| crystal | symmetry | system | functional | remark | result | experimental value |
|---|---|---|---|---|---|---|
| monoclinic YSc$_2$N$_3$ | #12 | -0.5% biaxial strain in the (100) plane | DFT-PBE | - | V/N 12 Å³ per atom | - |
| PtCu | P3m1 | - | DFT (r2SCAN) | - | lattice parameter a 2.706 Å; unit cell dimension c 12.92 Å; ρ 15.72 g/cm^3; mean nearest-neighbour distance 2.589 Å; minimum first-shell distance around Pt 2.629 Å; distance from Pt to its farthest first-shell neighbor 2.905 Å | PtCu (hongshiite, R-3m): density 15.63 g/cm³ |
| PtTe | R-3m | - | r2SCAN+rVV10 | - | near-Fermi-level density of states (DOS, window half-width ≈ 0.2 eV) 0.456 states/eV per atom; avg. Fermi velocity v$_F$ 8.646 10⁵ m/s | - |
| trigonal Ga$_2$AlN$_3$ | #156 | - | DFT-PBE | - | electron effective mass m* 0.19 m0 | - |
| 8H-ZnS | P63mc | at 4 GPa | SevenNet-0+D3(BJ) (machine-learned potential) | - | V/N 19 Å³ per atom | ZnS (8-layer polytype, P63mc) at ambient pressure: volume 19.71 Å³/atom (diffraction) |
| monoclinic ordered Hf$_{0.5}$Zr$_{0.5}$Br$_2$Cl$_2$ | #3 | +3% uniaxial strain along [100] | HSE06@PBE | - | calculated min. direct gap 4.354 eV | - |
| GaVS2Se2 | P-4m2 | -3% biaxial strain in the (001) plane | PBE+D3(BJ) | - | lattice parameter a 3.421 Å; unit cell dimension c 11.61 Å; ρ 4.186 g/cm^3; mean nearest-neighbour distance 2.297 Å; minimum first-shell distance around Ga 2.390 Å; distance from Ga to its farthest first-shell neighbor 2.390 Å | - |
| triclinic SnPbTeSe | #1 | - | WC | doubtful: it includes the strain energy of another functional's geometry | E$_f$ -0.4 eV per atom | - |
| tetragonal ordered Ge$_{0.5}$Si$_{0.5}$S$_2$ | #82 | +3.6% uniaxial strain along [110], other dimensions held | RPBE | - | ΔE vs. the undeformed cell 2.276 meV atom⁻¹; uniaxial tensile stress (negative in compression) 1.039 GPa | - |
| trigonal ScCuS$_2$ | #156 | - | WC | - | V/N 18 Å³ per atom | volume 18.40 Å³/atom (diffraction) |
| monoclinic Al$_{13}$Os$_4$ | #12 | - | PET-OMat-S (machine-learned potential) | - | V/N 16 Å³ per atom | - |
| rhombohedral Cs$_2$TiBr$_3$I$_3$ | #160 | - | SevenNet-l3i5 (machine-learned potential) | without LO-TO splitting | ω$_{max}$(Γ) 217 1/cm | - |
| tetragonal SrCaGaTaO$_6$ | #82 | +3.6% biaxial strain in the (001) plane | PBE0@PBE | - | calculated energy band gap 6.7 eV | - |
| tetragonal BaZnAsF | #129 | on the lattice of BaZnPF | DFT-PBE | - | mean nearest-neighbour distance 2.596 Å; average nearest-neighbor distance at the 4-coordinate As site 2.578 Å | - |
| monoclinic ordered YSc$_{0.5}$In$_{0.5}$N$_2$ | #12 | - | DFT-PBEsol | - | lowest optical phonon frequency at Γ (imaginary shown as negative) 109.8 1/cm; direction-averaged optical dielectric constant 9.499 | - |
| monoclinic HfMoO$_4$ | #14 | - | DFT-PBEsol | - | V/N 12 Å³ per atom | - |